{"formula": "monoclinic Ag2SnPbBr6", "sg": "Cm, #8", "xc": "LDA", "remark": "doubtful: it includes the strain energy of another functional's geometry", "energy of mixing from AgSnBr3 and AgPbBr3 in the P1 structure [meV/atom]": 1.083}
{"formula": "tetragonal V3Ta2MoC6", "sg": "P4mm, #99", "xc": "PBEsol", "energy of formation [eV per atom]": -0.45}
{"formula": "Y2SiS", "sg": "R-3m", "xc": "LDA", "density of states within about 0.2 eV of the Fermi level [states/eV per atom]": 0.300, "mean Fermi velocity [10⁵ m/s]": 4.223}
{"formula": "monoclinic BaLaTeS", "sg": "C2/m, #12", "xc": "r²SCAN+SOC", "volume [Å³ per atom]": 33.2}
{"formula": "hexagonal ordered Al0.5In0.5Ni", "sg": "P6_3/mmc, #194", "xc": "r²SCAN+rVV10", "energy of formation [eV per atom]": -0.36}
{"formula": "tetragonal ordered AlAs0.8Sb0.2", "sg": "I-4m2, #119", "case": "-0.5% axial strain in the [001] direction", "xc": "r²SCAN", "remark": "without LO-TO splitting", "top optical phonon [cm⁻¹]": 383}
{"formula": "ErPtBi", "sg": "F-43m", "case": "-1% biaxial strain in the (001) plane", "xc": "CHGNet 0.3.0 (machine-learned potential)", "volume [Å³ per atom]": 25.1}
{"formula": "Pb5Se7", "sg": "C2/m", "case": "on the lattice of Sn5Se7", "xc": "SevenNet-l3i5 (machine-learned potential)", "remark": "without LO-TO splitting", "top optical phonon [cm⁻¹]": 146}
{"formula": "orthorhombic W3Zn2CdGe6", "sg": "Fmmm, #69", "xc": "PET-OMAD-S (machine-learned potential)", "lowest optical phonon at the zone centre (negative if imaginary) [cm⁻¹]": -43.94}
{"formula": "Ba4SrTe5", "sg": "R-3m", "case": "+2.4% uniaxial strain along [0001]", "xc": "SevenNet-0 (machine-learned potential)", "lowest optical phonon at the zone centre (negative if imaginary) [cm⁻¹]": 26.73}
{"formula": "monoclinic In3P2Sb", "sg": "Cm, #8", "xc": "PBEsol", "volume [Å³ per atom]": 28.3}
{"formula": "hexagonal Ba2PdCuSb2", "sg": "P-6m2, #187", "xc": "mBEEF", "energy of formation [eV per atom]": -0.96}
{"formula": "TaAlCo4", "sg": "F-43m", "xc": "PET-OMat-S (machine-learned potential)", "shear modulus (Hill average) [GPa]": 77.23, "Young's modulus (Hill average) [GPa]": 206.4, "elastic constant C11 [GPa]": 290.1, "elastic constant C12 [GPa]": 169.6, "elastic constant C44 [GPa]": 91.17, "Poisson's ratio (Hill average)": 0.336}
{"formula": "rhombohedral ZnCd4S2Se3", "sg": "R3m, #160", "xc": "LDA", "volume [Å³ per atom]": 25.0}
{"formula": "rhombohedral Sc2SbSe", "sg": "R-3m, #166", "xc": "PET-OMat-S (machine-learned potential)", "bulk modulus [GPa]": 73}
{"formula": "trigonal Pb2Hg2Se3Te", "sg": "P3m1, #156", "xc": "LDA", "calculated smallest direct gap [eV]": 0.504}
{"formula": "monoclinic TaAu5", "sg": "C2/m, #12", "xc": "PBEsol", "volume [Å³ per atom]": 17.1}
{"formula": "orthorhombic H2HgNCl", "sg": "Pmma, #51", "xc": "r²SCAN+D3(BJ)", "calculated smallest direct gap [eV]": 3.090}
{"formula": "cubic Ag2O (disilver oxide)", "sg": "Fm-3m, #225", "xc": "HSE06", "volume [Å³ per atom]": 15.8, "measured": "Ag2O (Pn-3m): volume 17.98 Å³/atom (diffraction)"}
{"formula": "KTlGeCl6", "sg": "F-43m", "xc": "PET-OMat-S (machine-learned potential)", "bulk modulus [GPa]": 11}
{"formula": "tetragonal Rb2Mg2AsSb", "sg": "P4mm, #99", "xc": "PBEsol", "volume [Å³ per atom]": 30.6}
{"formula": "cubic ordered Cd0.75Hg0.25Se", "sg": "Pm-3m, #221", "xc": "HSE03", "volume [Å³ per atom]": 23.2}
{"formula": "tetragonal NbRh3Al2", "sg": "P4/mmm, #123", "case": "constrained to the NbRh3Ga2 lattice", "xc": "PBEsol", "remark": "without LO-TO splitting", "top optical phonon [cm⁻¹]": 366}
{"formula": "rhombohedral BePb4S5", "sg": "R-3m, #166", "xc": "MS1", "remark": "doubtful: it includes the strain energy of another functional's geometry", "energy of formation [eV per atom]": -0.36}
{"formula": "monoclinic Ba4AsBrCl4", "sg": "Cm, #8", "xc": "HSE06", "density [g/cm³]": 3.736, "mean distance to the nearest neighbour [Å]": 3.149, "lattice constant a [Å]": 19.65, "lattice constant b [Å]": 4.814, "lattice constant c [Å]": 8.694, "β of the conventional cell [°]": 113.9}
{"formula": "hexagonal SrCdSn", "sg": "P6_3mc, #186", "xc": "PBEsol", "remark": "without LO-TO splitting", "top optical phonon [cm⁻¹]": 150}
{"formula": "trigonal TaNb3C2P2", "sg": "P3m1, #156", "xc": "PET-MAD-S 1.6 (machine-learned potential)", "bulk modulus [GPa]": 207}
{"formula": "trigonal EuMn2P2", "sg": "P-3m1, #164", "case": "constrained to the EuMn2As2 lattice", "xc": "vdW-DF-cx+U", "density of states within about 0.2 eV of the Fermi level [states/eV per atom]": 0.715, "spin polarisation near the Fermi level [%]": 6.34, "largest spin moment on one atom [μB]": 6.694}
{"formula": "cubic SrInO3", "sg": "Pm-3m, #221", "xc": "MACE-MPA-0 (machine-learned potential)", "volume [Å³ per atom]": 15.0}
{"formula": "tetragonal Cu2CdPbS4", "sg": "I-42m, #121", "xc": "r²SCAN", "lowest optical phonon at the zone centre (negative if imaginary) [cm⁻¹]": 62.49}
{"formula": "rhombohedral ScAs3S6", "sg": "R3m, #160", "xc": "DD-r²SCANH", "calculated band gap [eV]": 1.34}
{"formula": "tetragonal Ba2Sr2CuPdO4Se2", "sg": "I-4m2, #119", "xc": "HSE06", "transverse speed of sound in a polycrystal [km/s]": 2.465, "elastic Debye temperature [K]": 304.0}